First-principles data

crystal; space group; case; method; remark; result; experiment
Pd4Al3Ge; R3; -; DFT (PBEsol); -; electronic DOS in a window of about ±0.4 eV centered on the Fermi energy 0.206 states/eV per atom; -
VWCN; R3m; (11-20) surface, 6.0 Å film; DFT (PBEsol); -; E_vac − E_F 4.4 eV; -
ordered NiAl1.5In1.5; P2/m; -; DFT (PBE); -; "mean Al–neighbor distance (3 nearest neighbors) 2.643 Å; mean In–neighbor distance (3 nearest neighbors) 2.770 Å"; -
Rh; -; slab cut parallel to the (111) plane, thickness of about 9 Å, with substitution of the outermost Rh by Co; DFT (PBE); -; E_vac − E_F 4.7 eV; -
cubic Pt3Al; -; (111) surface, thickness t = 6.7 Å; DFT (PBEsol); -; "mean nearest-neighbour distance 2.700 Å; separation of the film's two opposite outermost atomic planes 4.422 Å; smallest interatomic separation 2.694 Å"; -
IrCo3Ru2; P-3m1; (10-10) surface, thickness t = 4.5 Å; DFT (PBEsol); -; surface formation energy 2.9 J/m²; -
Na7Al3O8; P-1; neutral Al vacancy (site 3 of 3), 36-atom cell; HSE06+D3(BJ); -; "theoretical widest DOS gap near the Fermi level E_F 1.471 eV; theoretical highest occupied to lowest unoccupied eigenvalue gap 0.890 eV; net spin magnetisation per cell 3 μ_B; maximum site-projected spin moment 0.734 μ_B"; -
ordered Sn0.5Ge0.5N; Ima2; (010) surface, thickness t = 7.8 Å; RPBE; doubtful: it includes the strain energy of another functional's geometry; surface formation energy 0.8 J/m²; -
ordered Cd0.8Hg0.2Se; Imm2; -; DFT (PBE); doubtful: it includes the strain energy of another functional's geometry; heat of formation -0.5 eV/atom; -
In; Fm-3m; (001) surface, 7.2 Å film; PW91; -; E_vac − E_F 4.2 eV; In (I4/mmm): work function 4.1 eV (approximate)
α-cristobalite SiO2; P41212; (001) surface, 8.8 Å film; HSE06 hybrid DFT; -; electron affinity 4.0 eV; SiO2 (amorphous): electron affinity 0.9 eV (298 K)
BiSbSeTe2; R3m; -; PET-OMat-S+D3(BJ) (machine-learned potential); -; "Voigt–Reuss–Hill shear modulus 22.07 GPa; Young's modulus E in the Hill approximation 56.69 GPa; stiffness matrix element C11 82.06 GPa; stiffness matrix element C12 25.86 GPa; stiffness matrix element C13 33.04 GPa; stiffness matrix element C33 52.58 GPa"; -
MnP-type PtSi; -; Ag-on-Pt substitution, dopant: Ag, 6.25%; DFT (PBEsol); -; electronic DOS in a window of about ±0.4 eV centered on the Fermi energy 0.257 states/eV per atom; -
tetragonal SrHfO3; -; -; MACE-MPA-0 (machine-learned potential); -; cell volume per atom 14 Å³ per atom; -
alpha-Na2MgPb; -; (10-10) surface, thickness t = 13.4 Å; DFT (PBE); -; surface formation energy 0.6 J/m²; -
GePb3C3Sn; Cm; -; DFT-LDA; -; electronic DOS in a window of about ±0.4 eV centered on the Fermi energy 0.086 states/eV per atom; -
α-GeTe; R3m; (11-20) surface, thickness t = 8.3 Å; DFT (PBEsol); -; IP 4.6 eV; -
GeSiCSn; R3m; (11-20) surface, thickness t = 7.5 Å; DFT (PBE); -; electron affinity 4.2 eV; -
Hf2TiSiO8; Imm2; -; DFT (PBE); doubtful: it includes the strain energy of another functional's geometry; ΔE_mix vs. Immm TiSi3O8 and Immm Hf3TiO8 55.32 meV per atom; -
BeO; P42/mnm; -; DFT (PBEsol); -; cell volume per atom 7 Å³ per atom; volume 6.97 Å³/atom (diffraction)
Ba2TiSnO6; Fm-3m; -; revPBE; -; heat of formation -2.5 eV/atom; -
LuH3O3; P63; Zr-on-Lu substitution, 1 in every 4 substituted; DFT (PBEsol); -; "net spin magnetisation per cell 0.958 μ_B; maximum site-projected spin moment 0.044 μ_B"; -
ordered W0.5Mo0.5O3; Amm2; two-dimensional (2D) nanosheet, 2 monolayers; r2SCAN meta-GGA; doubtful; E_vac − E_F 8.0 eV; -
ordered In0.5Al0.5N; Pmc21; (010) surface, thickness t = 5.8 Å; CHGNet 0.3.0 (machine-learned potential); -; surface formation energy 0.8 J/m²; -
ordered Ta0.5Nb0.5S2; -; two-dimensional (2D) nanosheet; r2SCAN meta-GGA; -; average in-plane Young's modulus Y_2D 104.4 N/m; -
SrAlSi; P-6m2; Cd-on-Al substitution, 1 in every 8 substituted; SevenNet-l3i5 (machine-learned potential); -; ΔE_sub 0.2 eV; -
TaAs; I41md; (110) surface, 7.3 Å film; MACE-MPA-0+D3(BJ) (machine-learned potential); -; surface formation energy 2.4 J/m²; -
ordered Ta0.5Nb1.5CN; Pmm2; -; r2SCAN meta-GGA; -; heat of formation -0.8 eV/atom; -
Mg2ZnO3; P-3m1; (11-20) surface, thickness t = 7.5 Å; SevenNet-0 (machine-learned potential); -; surface formation energy 1.9 J/m²; -
rutile SnO2; -; (100) surface, thickness t = 4.8 Å; MACE-MPA-0 (machine-learned potential); -; surface formation energy 1.1 J/m²; -
ZrNb3C4; R-3m; (11-20) surface, thickness t = 6.4 Å; DFT (PBE); -; electronic DOS in a window of about ±0.2 eV centered on the Fermi energy 0.445 states/eV per atom; -
ZrN; I4/mmm; neutral Zr-site vacancy, +3% biaxial (001) strain, 32-atom supercell, Zr-rich conditions; PET-OMAD-S (machine-learned potential); -; formation enthalpy 3.8 eV; -